CuIn2AsTe2 (I-4m2), neutral Te-on-As antisite, 30-atom cell, from the pure elements by PET-OMAD-S (machine-learned potential) => formation energy 0.21 eV
SiSbTe3 (R-3), sheet, 2 layers by r2SCAN+rVV10 => calculated smallest direct gap 1.239 eV [experiment: bulk SiSbTe3 (R-3): band gap 0.6 eV (powder, optical absorption edge)]
mercury platinum chloride (HgPtCl6) (C2/m, monoclinic), ultrathin sheet, 3-layer by r2SCAN+D3(BJ) => calculated band gap 1.53 eV
Fe3Co intermetallic (P4/nmm, tetragonal), (1 0 0) face, 5.6 Å thin film by r²SCAN => surface energy 2.75 J/m2
Ta6Mo5Co (Immm), (001) surface, 6.7 Å film by r2SCAN+rVV10 => work function 4.96 eV
two-layer pseudowollastonite (CaSiO3) (C2/c), Pt substituting for Si (site 1 of 2), 1 in 6 by HSE06 => lattice constant a 12.24 Å, lattice constant b 6.699 Å, lattice constant c 10.67 Å, mean distance from the doped site to its 4 nearest neighbours 1.942 Å, change in volume per atom 1.754 %
MnRu5Al4 intermetallic (P4/mmm, tetragonal) by PBEsol => formation energy -0.51 eV/atom
SrPb2Te2Se (C2) by BLYP (remark: doubtful: it includes the strain energy of another functional's geometry) => formation energy -0.95 eV/atom
M'-type GdTaO4, molybdenum replacing tantalum, with 12.5% molybdenum by PBEsol => calculated widest gap near the Fermi level 2.590 eV, calculated gap between filled and empty levels 0.447 eV
RuPdGaAl intermetallic (Pmmm, orthorhombic), cadmium replacing gallium, 1-in-8 replacement by HSE06 => density of states within about 0.4 eV of the Fermi level 0.162 states/eV per atom
niobium titanium oxide (NbTi5O12) (C2/m, monoclinic) by r²SCAN => density of states within about 0.4 eV of the Fermi level 0.453 states/eV per atom
scandium silver telluride (ScAgTe2) (P2/m, monoclinic) by LAK => calculated band gap 0.77 eV
cesium cerium sulfide (CsCeS2) (R-3m, rhombohedral) by MACE-MPA-0 (machine-learned potential) => volume 31.8 Å³/atom
cesium manganese hydride (Cs3MnH5) (I4/mcm, tetragonal), barium replacing cesium (8-fold site), 1-in-12 replacement by r2SCAN+rVV10 => substitution energy -0.25 eV
ZrTi3Co2Ni2Ge4 (Pm, monoclinic) by PET-OMat-S (machine-learned potential) => shear modulus (Hill average) 73.52 GPa, Young's modulus (Hill average) 190.0 GPa, highest zone-centre vibration of the computed cell 296.3 cm⁻¹, energy of mixing from Zr2CoNiGe2 and Ti2CoNiGe2 in the Pmc21 structure 10.18 meV/atom, Poisson's ratio (Hill average) 0.292, longitudinal speed of sound in a polycrystal 5.856 km/s
P2S3 (Pmn21, orthorhombic) by rVV10 => calculated widest gap near the Fermi level 2.135 eV, calculated gap between filled and empty levels 2.135 eV
lithium oxide (LiO) (Pnma, orthorhombic), (0 0 1) face, 12.3 Å thin film by r²SCAN => electron affinity 2.05 eV
Ta3Mo5 intermetallic (I4mm, tetragonal), (1 0 0) face, 6.7 Å thin film by r²SCAN => density of states within about 0.2 eV of the Fermi level 0.949 states/eV per atom
ordered Hf0.25Zr0.75O2 (I-42m, tetragonal) by DD-r2SCANH => calculated widest gap near the Fermi level 6.348 eV, calculated gap between filled and empty levels 6.348 eV
manganese iron silicide (MnFe3Si4) (R3, rhombohedral), germanium replacing silicon (next to 6 Fe, 1 Mn and 6 Si), 1-in-16 replacement by PBEsol+DMFT => largest lasting moment of a d shell in the paramagnet 0.567 μB, largest instantaneous moment of a d shell 1.893 μB
TiFe2Al5 intermetallic (I4/mmm, tetragonal), gallium replacing aluminum (13-fold site), 1-in-20 replacement by r²SCAN => lattice constant a 3.847 Å, lattice constant c 15.23 Å, mean distance from the doped site to its 13 nearest neighbours 2.778 Å, change in volume per atom -0.091 %
Mo5Ru8Co intermetallic (Cm, monoclinic) by optB88-vdW => density of states within about 0.4 eV of the Fermi level 1.017 states/eV per atom
WSTe (Imm2, orthorhombic), ultrathin sheet, 2-layer by GW (G0W0@r2SCAN) => calculated band gap 1.62 eV
LaSbO4 (0 0 1) (C2/c, monoclinic), 10.2 Å thin film by PBEsol+D3(BJ) => ionization potential 5.66 eV